DFT results

According to SevenNet-l3i5 (machine-learned potential), FeRuBi2O6 (R3, #146) (+3% [0001] uniaxial strain, lateral dimensions fixed) has an E(ε) − E(0) of 3.666 meV atom⁻¹ and an axial stress under uniaxial loading (tensile positive) of 3.055 GPa.
At the MACE-MPA-0 (machine-learned potential) level, BeZnSeTe (P3m1, #156) shows an atomic volume of 23 A^3/atom.
According to DFT (PBEsol), Ga3AlAs3Sb (Cm) (+1.6% uniaxial strain along [001]) (remark: doubtful: the gap is so narrow that the bands may be inverted) has an effective mass of electrons of 0.04 m₀.
At the DFT (PBE) level, Sn2CuPt (Pnnm, #58) (under biaxial strain of -1.5% in the (001) plane) shows an electronic density of states near the Fermi level (within about 0.2 eV) of 0.400 states/eV per atom and an E(ε) − E(0) of 5.263 meV atom⁻¹.
At the GW (G₀W₀@PBE) level, PtHfS2Se2 (Pm, #6) (+4.5% [010]/[100] shear strain) shows a theoretical energy gap of 1.1 eV.
According to PBE0, Al2HgTe4 (I-4, #82) (external pressure of 2 GPa) has a theoretical energy gap of 2.5 eV.
At the PET-MAD-S 1.6 (machine-learned potential) level, AlYN2 (P4/mmm, #123) shows a compression modulus of 175 GPa.
At the DFT (LDA) level, RuTaBa2O6 (P4/mmm, #123) shows a net magnetic moment μ of 0.1 μB/atom.
According to SCAN, SnSb2S2Te2 (I-4m2, #119) has a theoretical energy gap of 0.0 eV.
At the SevenNet-0 (machine-learned potential) level, ZrCeBa2O6 (P4/mmm, #123) (-1.2% axial strain in the [110] direction) shows an E(ε) − E(0) of 1.480 meV atom⁻¹ and an axial stress under uniaxial loading (tensile positive) of -2.410 GPa.
At the DFT (PBE) level, BiGaFe3Y (P-6m2, #187) (same cell size and shape as YRu3GaBi) (remark: doubtful) shows a net magnetic moment μ of 1.1 μB/atom.
At the hybrid DFT (HSE06) level, GaPO4 (gallium phosphate) (P3121, #152) (external pressure of 15 GPa) shows a theoretical lowest direct bandgap of 7.139 eV.
According to HSE06@PBE, Rb2SnF6 (rubidium hexafluorostannate) (P-3m1, #164) has a theoretical lowest direct bandgap of 7.773 eV.
According to DFT (r2SCAN), cubic boron phosphide (under biaxial strain of -4.5% in the (111) plane) has an atomic volume of 11 A^3/atom. Experimentally, unstrained BP (F-43m) has a volume of 11.77 Å³/atom (diffraction).
At the DFT (PBEsol) level, t-hafnium oxide (+1.2% axial strain in the [001] direction) shows a lattice parameter a of 3.560 Å, a c of 5.206 Å, a D_calc of 10.59 g/cm^3, an average distance from each atom to its closest neighbor of 2.062 Å, a shortest Hf–neighbor distance in the first coordination shell of 2.062 Å and a distance from hafnium to the furthest atom in its first coordination sphere of 2.062 Å. As measured, unstrained HfO2 (phase not stated) has a density of 10.2 g/cm³.
At the TPSS level, HfZrGe2O8 (I-4) (-3% biaxial strain in the (001) plane) shows a theoretical lowest direct bandgap of 4.850 eV.